When hexagonal ordered W0.5Mo0.5Te2 (space group P-6m2) (under an applied pressure of 2 GPa) is calculated with rev-vdW-DF2, the volume is 24.5 Å³ per atom.
When tetragonal ordered Cd0.5Zn0.5Se (space group P-4m2) is calculated with Stillinger-Weber (force field), the volume is 25.1 Å³ per atom.
When hexagonal ZrCo6SiGe5 (space group P6mm) (under an applied pressure of 10 GPa) is calculated with MACE-MPA-0 (machine-learned potential), the volume is 12.5 Å³ per atom.
We ran PET-OMat-S+D3(BJ) (machine-learned potential) on orthorhombic ordered Mo0.75W0.25S2 (space group Imm2) and found that its volume is 17.5 Å³ per atom.
When Sn2S3Se (space group P3m1) (-3.6% biaxial strain in the (0001) plane) is calculated with PBE+D3(BJ), the volume is 22.3 Å³ per atom.
We ran DFT (LDA) on trigonal ordered Mg0.75Zn0.25S (space group P3m1) and found that its volume is 21.0 Å³ per atom.
We ran LAK on orthorhombic Sn2SiGeO8 (space group Imm2) and found that its volume is 10.5 Å³ per atom.
When tetragonal In3AsSb2 (space group I-4m2) is calculated with r2SCAN+D3(BJ), the volume is 32.4 Å³ per atom.
In experiments on Na2Tl (C2221), the volume is 30.14 Å³/atom (diffraction). When hexagonal Na2Tl (space group P6/mmm) is calculated with DFT-r2SCAN, the volume is 27.0 Å³ per atom.
When Sn4SiGe5 (space group Imm2) is calculated with DFT-PBE, the volume is 28.4 Å³ per atom.
When tetragonal PbMgCa2Ge2 (space group P-4m2) (P-4m2 configuration, 67% heteroatomic pairs) is calculated with DFT-PBEsol, the volume is 27.6 Å³ per atom.
We ran Stillinger-Weber (force field) on orthorhombic Zn2CdS3 (space group Imm2) ((100)-plane biaxial strain: +1%) and found that its volume is 21.6 Å³ per atom.
When MnRhCd2 (space group Fm-3m) (at 1.5 GPa) is calculated with DFT-PBE, the volume is 16.9 Å³ per atom.
We ran MACE-MPA-0 (machine-learned potential) on orthorhombic VTi3Ge4Si4 (space group Imm2) and found that its volume is 14.8 Å³ per atom.
When BaSrFeBiSe6 (space group F-43m) (at 1 GPa) is calculated with MACE-MPA-0 (machine-learned potential), the volume is 28.2 Å³ per atom.
We ran PET-OMat-S (machine-learned potential) on Cd2Sc2InGaO8 (space group C2/m) (-1% biaxial strain in the (010) plane) and found that its volume is 13.2 Å³ per atom.
When rhombohedral ordered Ga0.5Al1.5O3 (space group R3) ((0001)-plane biaxial strain: +1.5%) is calculated with DFT (LDA), the volume is 8.8 Å³ per atom.
We ran optB86b-vdW on VTa2Si6 (space group Fmmm) and found that its volume is 14.1 Å³ per atom.
When Li4Fe3NiO8 (space group R-3m) is calculated with PBE+U, the volume is 9.2 Å³ per atom.
We ran DFT-PBE on trigonal ZnCd2PbSe4 (space group P3m1) (under an applied pressure of 3 GPa) and found that its volume is 28.4 Å³ per atom.
We ran PET-MAD-S 1.6 (machine-learned potential) on tetragonal ScNa3F2Cl4 (space group I4/mmm) and found that its volume is 29.6 Å³ per atom.
We ran DFT-PBEsol on monoclinic ScGa3O6 (space group Cm) and found that its volume is 11.2 Å³ per atom.
When cubic ZnNi2C (space group Fm-3m) is calculated with DFT-PBEsol, the volume is 9.8 Å³ per atom.
We ran PBE+U on tetragonal TcFeHo2O6 (space group I4/m) and found that its volume is 12.1 Å³ per atom.
We ran DFT-PBE on tetragonal AlMnLa2O6 (space group P4/mmm) and found that its volume is 11.6 Å³ per atom.
We ran DFT-PBE on orthorhombic Ni2CoHf2Si4 (space group Imm2) (under an applied pressure of 3 GPa) and found that its volume is 15.2 Å³ per atom.
We ran DFT-r2SCAN on trigonal HgMg2STe2 (space group P3m1) and found that its volume is 30.5 Å³ per atom.
We ran PET-OMat-S (machine-learned potential) on Hf2ZrWN4 (space group Cmmm) and found that its volume is 11.4 Å³ per atom.
When trigonal ordered GaSe0.25S0.75 (space group P3m1) (under an applied pressure of 4 GPa) is calculated with PBE+D3(BJ), the volume is 20.3 Å³ per atom.
Experiment gives unstrained CuCl (P63mc) a volume of 21.25 Å³/atom (diffraction). We ran DFT-PBE on wurtzite copper(I) chloride (space group P6_3mc) ((0001)-plane biaxial strain: +1%) and found that its volume is 20.3 Å³ per atom.
We ran EAM (force field) on hexagonal Cu9Ni (space group P-6m2) (-2% axial strain in the [11-20] direction) and found that its volume is 11.7 Å³ per atom.
We ran DFT-PBEsol on hexagonal Co3Ti3Ge2Si (space group P-6) (under an applied pressure of 12 GPa) and found that its volume is 12.3 Å³ per atom.